First-principles data

When Cs₂HgS₄Sn in C2/c is calculated with r2SCAN+rVV10, the formation energy is -0.94 eV atom⁻¹.
When molybdenum sulfoselenide (MoSeS) in P3m1 is calculated with r2SCAN+rVV10, the formation energy is -0.87 eV atom⁻¹.
When AcCs₂F₅ in Pnma is calculated with r2SCAN, the formation energy is -3.72 eV atom⁻¹.
We ran HSE06 on MgNi₂O₃ in Immm and found that its formation energy is -1.93 eV atom⁻¹.
When Ca15Eu(O2)16 in Cm is calculated with r2SCAN, the formation energy is -2.08 eV atom⁻¹.
We ran r2SCAN on Mg₃O₆W in R-3 and found that its formation energy is -2.77 eV atom⁻¹.
When β-PbO2 in P42/mnm is calculated with HSE06, the formation energy is -0.75 eV atom⁻¹. Measurements on it find a formation enthalpy of -277.4 kJ/mol (tetragonal, 298 K).
When BaTm₆₃ in Fm-3m is calculated with PBEsol, the formation energy is 0.04 eV atom⁻¹.
When IrMgNbZn in F-43m is calculated with r2SCAN, the formation energy is -0.40 eV atom⁻¹.
When Ba₂F₇Tl in P2₁/c is calculated with r2SCAN, the formation energy is -3.38 eV atom⁻¹.
When AcCl₃La₂O₆W in P2₁/m is calculated with r2SCAN+rVV10, the formation energy is -3.30 eV atom⁻¹.
We ran r2SCAN on IrPt in R-3m and found that its formation energy is 0.09 eV atom⁻¹.
We ran r2SCAN+rVV10 on Cs4MgS3 in P-1 and found that its formation energy is -1.39 eV atom⁻¹.
We ran r2SCAN on GeO₅SnZn in Pnnm and found that its formation energy is -1.71 eV atom⁻¹.
When Cu₂O₅Y₂ in Pm is calculated with r2SCAN+U, the formation energy is -2.47 eV atom⁻¹. In the lab, Cu2O5Y2 (Pna21) shows a formation enthalpy of -2210 kJ/mol, or -2.545 eV/atom (powder, 298.15 K).
We ran r2SCAN on GaIrLaPt₅Th in Cm and found that its formation energy is -0.99 eV atom⁻¹.
When BaNd₄Os₅Si₁₅ in I4 is calculated with r2SCAN, the formation energy is -0.57 eV atom⁻¹.
When BaC₂Ni in P4/nmm is calculated with r2SCAN, the formation energy is -0.13 eV atom⁻¹.
When ThZr2Ge2N in Pmmn is calculated with r2SCAN, the formation energy is -1.14 eV atom⁻¹.
We ran r2SCAN on FLiOSr in Pnma and found that its formation energy is -3.02 eV atom⁻¹.
We ran r2SCAN on BaCa(CO3)2 in P321 and found that its formation energy is -2.44 eV atom⁻¹.
We ran r2SCAN on In₃Pt₅ in Pbam and found that its formation energy is -0.50 eV atom⁻¹.
When Ga24TaB7N32 in P1 is calculated with HSE06, the formation energy is -0.51 eV atom⁻¹.
When Mg₃N₂Ti₄ in P6₃/mmc is calculated with r2SCAN, the formation energy is -0.91 eV atom⁻¹.